DFT results

According to r2SCAN, Pb2HfTiO6 [P4/mmm] has a unit cell dimension a of 4.049 Å, a c of 8.017 Å, a calculated density of 9.310 g cm⁻³ and a mean nearest-neighbour (NN) spacing of 2.145 Å.

According to HSE06+D3, monoclinic C2Cl6Zn [P2_1/c, monoclinic] (at a pressure of 2 GPa) has a unit cell dimension a of 5.402 Å, a cell parameter along the b axis of 8.623 Å, a c of 9.973 Å, a calculated density of 2.505 g cm⁻³ and a mean nearest-neighbour (NN) spacing of 1.784 Å.

At the r2SCAN level, trigonal Pb4Ni3Pt2 [P3m1, trigonal] shows a unit cell dimension a of 4.324 Å, a c of 10.56 Å, a calculated density of 13.55 g cm⁻³, a mean nearest-neighbour (NN) spacing of 2.637 Å, a shortest Ni–X distance (X in the first shell) of 2.503 Å and a largest Ni–ligand distance in the first coordination shell of 2.863 Å.

According to HSE06, monoclinic Rb4Te3Se [Pm, monoclinic] (+1.5% (001) biaxial strain) has a unit cell dimension a of 6.057 Å, a cell parameter along the b axis of 4.896 Å, a c of 10.94 Å, a calculated density of 4.115 g cm⁻³, a mean nearest-neighbour (NN) spacing of 3.169 Å and a shortest Rb–X distance (X in the first shell) of 3.500 Å.

At the r2SCAN+rVV10 level, trigonal ScGe2SbTe5 [P3m1, trigonal] (+2% (0001) biaxial strain) shows a unit cell dimension a of 4.289 Å, a c of 16.82 Å, a calculated density of 5.888 g cm⁻³, a mean nearest-neighbour (NN) spacing of 2.944 Å, a shortest Sc–X distance (X in the first shell) of 2.895 Å and a largest Sc–ligand distance in the first coordination shell of 3.049 Å.

According to HSE06+D3, rhombohedral CSe2 [R-3c, rhombohedral] (at a pressure of 1 GPa) has a unit cell dimension a of 12.26 Å, a c of 15.77 Å, a calculated density of 3.299 g cm⁻³, a mean nearest-neighbour (NN) spacing of 1.685 Å and a d_avg (Se site to first-shell neighbours) of 1.685 Å.

At the r2SCAN level, rhombohedral CdSnS2 [R-3m, rhombohedral] (at a pressure of 1.5 GPa) shows a unit cell dimension a of 3.984 Å, a c of 19.25 Å, a calculated density of 5.558 g cm⁻³, a mean nearest-neighbour (NN) spacing of 2.774 Å and an average Cd-site bond length (6 nearest neighbors) of 2.743 Å.

At the r2SCAN level, monoclinic NiPd2CoSi4 [Pm, monoclinic] (-3% (001) biaxial strain) shows a unit cell dimension a of 7.744 Å, a cell parameter along the b axis of 3.225 Å, a c of 8.211 Å, a calculated density of 7.198 g cm⁻³, a mean nearest-neighbour (NN) spacing of 2.306 Å and a shortest Ni–X distance (X in the first shell) of 2.293 Å.

At the PBEsol level, rhombohedral SnPb4S4Te [R3m, rhombohedral] shows a unit cell dimension a of 4.227 Å, a c of 51.70 Å, a calculated density of 7.492 g cm⁻³ and a mean nearest-neighbour (NN) spacing of 2.955 Å.

At the r2SCAN level, monoclinic In2ScSiS2 [C2/c, monoclinic] (at a pressure of 2 GPa) shows a unit cell dimension a of 6.654 Å, a cell parameter along the b axis of 12.72 Å, a c of 6.473 Å, a calculated density of 4.764 g cm⁻³, a mean nearest-neighbour (NN) spacing of 2.644 Å and a shortest In–X distance (X in the first shell) of 2.701 Å.

At the HSE06 level, Sr2LaTaO6 [C2/m] (-3% biaxial strain in the (001) plane) shows a unit cell dimension a of 9.894 Å, a cell parameter along the b axis of 5.797 Å, a c of 6.053 Å, a calculated density of 6.685 g cm⁻³, a mean nearest-neighbour (NN) spacing of 2.128 Å and a shortest La–X distance (X in the first shell) of 2.355 Å.

At the r2SCAN level, BaCu2S2 [I4/mmm] (+0.75% uniaxial strain along [110]) shows a unit cell dimension a of 3.895 Å, a c of 12.62 Å, a calculated density of 5.700 g cm⁻³, a mean nearest-neighbour (NN) spacing of 2.564 Å, a shortest Ba–X distance (X in the first shell) of 3.260 Å and a largest Ba–ligand distance in the first coordination shell of 3.286 Å. In experiments on unstrained BaCu2S2 (I4/mmm), a = 3.91 Å.

At the r2SCAN level, tetragonal WZrGe [P4/nmm, tetragonal] shows a unit cell dimension a of 3.814 Å, a c of 7.321 Å, a calculated density of 10.85 g cm⁻³ and a mean nearest-neighbour (NN) spacing of 2.729 Å.

At the r2SCAN level, SnCd2S2Se [I4mm] (+1.5% biaxial strain in the (110) plane) shows a unit cell dimension a of 4.020 Å, a c of 17.16 Å, a calculated density of 5.829 g cm⁻³, a mean nearest-neighbour (NN) spacing of 2.753 Å, a shortest Sn–X distance (X in the first shell) of 2.718 Å and a largest Sn–ligand distance in the first coordination shell of 3.118 Å.

According to r2SCAN, trigonal CdCrO6I [P312, trigonal] has a unit cell dimension a of 5.112 Å, a c of 4.836 Å, a calculated density of 5.877 g cm⁻³ and a mean nearest-neighbour (NN) spacing of 1.947 Å.

According to PBEsol, perovskite VSrO3 has a unit cell dimension a of 3.816 Å, a calculated density of 5.575 g cm⁻³, a mean nearest-neighbour (NN) spacing of 2.066 Å, a shortest O–X distance (X in the first shell) of 1.908 Å and a largest O–ligand distance in the first coordination shell of 1.908 Å. Experiment gives it a = 3.84 Å (diffraction).

At the r2SCAN level, ilmenite CdSnO3 [R-3] (at 6 GPa) shows a unit cell dimension a of 5.448 Å, a c of 14.73 Å, a calculated density of 7.343 g cm⁻³, a mean nearest-neighbour (NN) spacing of 2.071 Å and an average Sn-site bond length (6 nearest neighbors) of 2.070 Å. As measured, CdSnO3 (R-3) at ambient pressure has a = 5.453, c = 14.96 Å. As measured, CdSnO3 (perovskite type, Pnma) at ambient pressure has a density of 7.615 g/cm³ (X-ray cell volume).

At the r2SCAN level, hashemite (CrBaO4) shows a unit cell dimension a of 9.134 Å, a cell parameter along the b axis of 5.529 Å, a c of 7.347 Å, a calculated density of 4.535 g cm⁻³ and a mean nearest-neighbour (NN) spacing of 1.833 Å. As measured, CrBaO4 (Pnma) has a = 9.117, b = 5.526, c = 7.335 Å (powder X-ray diffraction at ambient conditions, on the paper's own axes) and a density of 4490 kg/m³ (293 K).

According to HSE06, rhombohedral Cd3MgS2Se2 [R3m, rhombohedral] has a unit cell dimension a of 3.899 Å, a c of 38.25 Å, a calculated density of 5.774 g cm⁻³, a mean nearest-neighbour (NN) spacing of 2.735 Å, a shortest Mg–X distance (X in the first shell) of 2.656 Å and a largest Mg–ligand distance in the first coordination shell of 2.741 Å.

According to HSE06+D3, C2H5O3Re [P21/c] (at 6 GPa) has a unit cell dimension a of 5.956 Å, a cell parameter along the b axis of 4.545 Å, a c of 14.66 Å, a calculated density of 4.562 g cm⁻³, a mean nearest-neighbour (NN) spacing of 1.310 Å and a shortest O–X distance (X in the first shell) of 1.701 Å. Experimentally, C2H5O3Re (P21/c) has a = 6.421 Å (single crystal, 150 K, single-crystal X-ray diffraction, on the paper's own axes).

According to HSE06, hexagonal NbNaS2 [P-6m2, hexagonal] (-2% (0001) biaxial strain) has a unit cell dimension a of 3.317 Å, a c of 7.221 Å, a calculated density of 4.344 g cm⁻³, a mean nearest-neighbour (NN) spacing of 2.556 Å, a shortest S–X distance (X in the first shell) of 2.474 Å and a largest S–ligand distance in the first coordination shell of 2.474 Å.

At the r2SCAN level, cubic InAu6Sr2 [Fm-3m, cubic] shows a unit cell dimension a of 9.514 Å, a calculated density of 11.35 g cm⁻³ and a mean nearest-neighbour (NN) spacing of 2.865 Å.

At the HSE06+D3 level, CF5NS2 [P-1] shows a unit cell dimension a of 4.842 Å, a cell parameter along the b axis of 7.323 Å, a c of 7.945 Å, a calculated density of 2.198 g cm⁻³, a mean nearest-neighbour (NN) spacing of 1.492 Å and a shortest F–X distance (X in the first shell) of 1.570 Å. In the lab, it shows a = 4.851, b = 7.407, c = 7.946 Å (single crystal, low-temperature single-crystal X-ray diffraction, on the paper's own axes).

According to HSE06, Cd3Hg2S3Te2 [I-4m2] has a unit cell dimension a of 4.375 Å, a c of 30.64 Å, a calculated density of 6.172 g cm⁻³ and a mean nearest-neighbour (NN) spacing of 2.633 Å.

According to r2SCAN, triclinic VNbCaO6 [P1, triclinic] has a unit cell dimension a of 3.711 Å, a cell parameter along the b axis of 5.165 Å, a c of 7.046 Å, a calculated density of 3.973 g cm⁻³ and a mean nearest-neighbour (NN) spacing of 1.854 Å.

According to r2SCAN, triclinic Ga2Cu2SeTe3 [P1, triclinic] has a unit cell dimension a of 5.925 Å, a cell parameter along the b axis of 5.935 Å, a c of 7.214 Å, a calculated density of 5.838 g cm⁻³ and a mean nearest-neighbour (NN) spacing of 2.490 Å.

At the r2SCAN level, Ba2CaCu2Tl2O8 [I4/mmm] (at 4 GPa) shows a unit cell dimension a of 3.804 Å, a c of 29.50 Å, a calculated density of 7.613 g cm⁻³, a mean nearest-neighbour (NN) spacing of 2.096 Å, a shortest Ca–X distance (X in the first shell) of 2.445 Å and a largest Ca–ligand distance in the first coordination shell of 2.445 Å. Experimentally, Ba2CaCu2Tl2O8 (2212, I4/mmm) at ambient pressure has a density of 7.46 g/cm³ (theoretical density of ideal crystal). Experimentally, Ba2CaCu2Tl2O8 (tetragonal, I4/mmm) at ambient pressure has a = 3.855, c = 29.318 Å.

At the HSE06 level, orthorhombic HgFeCd2Te4 [Pmm2, orthorhombic] (+0.75% uniaxial strain parallel to [010]) shows a unit cell dimension a of 4.599 Å, a cell parameter along the b axis of 9.243 Å, a c of 6.391 Å, a calculated density of 6.061 g cm⁻³, a mean nearest-neighbour (NN) spacing of 2.768 Å and a shortest Hg–X distance (X in the first shell) of 2.839 Å.

According to r2SCAN, tetragonal CdPb3Se4 [I4/mmm, tetragonal] (at a pressure of 6 GPa) has a unit cell dimension a of 5.913 Å, a c of 11.68 Å, a calculated density of 8.541 g cm⁻³, a mean nearest-neighbour (NN) spacing of 2.857 Å, a shortest Pb–X distance (X in the first shell) of 2.919 Å and a largest Pb–ligand distance in the first coordination shell of 3.097 Å.

According to r2SCAN, rhombohedral Sn4Cu2Ni [R-3m, rhombohedral] has a unit cell dimension a of 4.208 Å, a c of 26.66 Å, a calculated density of 8.052 g cm⁻³, a mean nearest-neighbour (NN) spacing of 2.582 Å, a shortest Ni–X distance (X in the first shell) of 2.486 Å and a largest Ni–ligand distance in the first coordination shell of 2.663 Å.

According to r2SCAN+rVV10, monoclinic PbAs [C2/m, monoclinic] (-4.5% uniaxial strain parallel to [001]) has a unit cell dimension a of 16.69 Å, a cell parameter along the b axis of 4.355 Å, a c of 9.768 Å, a calculated density of 7.980 g cm⁻³, a mean nearest-neighbour (NN) spacing of 2.605 Å and a shortest As–X distance (X in the first shell) of 2.417 Å.

According to r2SCAN+rVV10, SnReSe4 [C2/m] has a unit cell dimension a of 13.44 Å, a cell parameter along the b axis of 3.726 Å, a c of 6.649 Å, a calculated density of 7.088 g cm⁻³, a mean nearest-neighbour (NN) spacing of 2.572 Å and a conventional unit-cell parameter β of 119.2 deg.